Pt2SSeTe2 in P3m1, 2D sheet, 1 ML by PBE+D3(BJ) (remark: doubtful) => work function 4.8 eV
Ni3Sn2Sb2(001) surface in C2/m, 10.1-Å-thick slab by r2SCAN => work function 4.3 eV
HfSeTe in P3m1, 2D sheet, 4 layers thick by PBE+D3(BJ) (remark: doubtful) => work function 4.9 eV
NbWS4 in Pm, 2D sheet, 1 ML by LDA => work function 6.2 eV
PdAg2 in C2/m, (100) surface, 16.9 Å film by PBEsol => work function 4.6 eV
aluminum nitride (AlN), (001)-oriented film, around 10 angstroms thick, outermost aluminum swapped out for boron by revPBE => work function 7.0 eV
MgBi in P-6m2, (11-20) surface, 5.5 Å film by LDA => work function 2.9 eV
IrCuAl2(110) surface in Cmme, 6.5-Å-thick slab by PBE+rVV10L => work function 4.8 eV
Li2AgGe in R-3m, (10-11) surface, 7.7 Å film by rev-vdW-DF2 => work function 3.7 eV
carbon (C) in R-3m, 2D sheet, 5 layers thick by r2SCAN+rVV10 (remark: doubtful) => work function 4.3 eV [observed: C (graphene, P63/mmc): work function = 4.6 eV (monolayer)]
TiMo(010) surface in Cmmm, 4.6-Å-thick slab by PBEsol => work function 4.7 eV
zinc blende niobium nitride(110) surface in F-43m, 6.7-Å-thick slab by LDA => work function 4.4 eV [observed: NbN (phase not stated): work function = 3.92 eV]
Heusler FeCo2In(110) surface in Fm-3m, 4.2-Å-thick slab by PW91 => work function 4.4 eV
titanium monosilicide (TiSi) in Cmmm, (100) slab, 9.0-Å-thick slab by PBE => work function 3.9 eV
molybdenum (Mo), (111) slab, 5.4-Å-thick slab by PBEsol => work function 4.1 eV [observed: work function = 4.36 eV (bcc, single crystal, (111) face)]
silver (Ag) in R-3m, (10-11) slab, 4.9-Å-thick slab by PBEsol => work function 4.6 eV [observed: Ag (Fm-3m): work function = 4.7 eV (photoelectric)]
ordered W0.5Mo0.5Si2, (010)-oriented film, thickness ≈ 8 Å, indexed as {001} in the underlying tetragonal cell, As substituted for the outermost Si by SCAN (remark: doubtful) => work function 4.9 eV
Cu3Au-type Ni3Mn(111) surface, 8.1-Å-thick slab by PBE => work function 4.8 eV
B1 lead sulfide(110) surface, 10.6-Å-thick slab by WC => work function 4.2 eV [observed: PbS (Fm-3m): work function = 4.8 eV]
NbWTi2O8(001) surface in Immm, 3.4-Å-thick slab by PBEsol => work function 4.8 eV
CsCl-type LiPd(110) surface in Pm-3m, 10.4-Å-thick slab by revPBE => work function 3.8 eV
titanium diselenide (TiSe2), 2D sheet by PBE (remark: doubtful) => work function 5.3 eV
orthorhombic nickel monosilicide(100) surface in Pnma, 7.7-Å-thick slab by PBEsol => work function 4.9 eV [observed: NiSi (Pnma): work function = 4.84 eV (approximate value)]
PtCuAl(010) surface in Ima2, 9.8-Å-thick slab by RPBE => work function 4.3 eV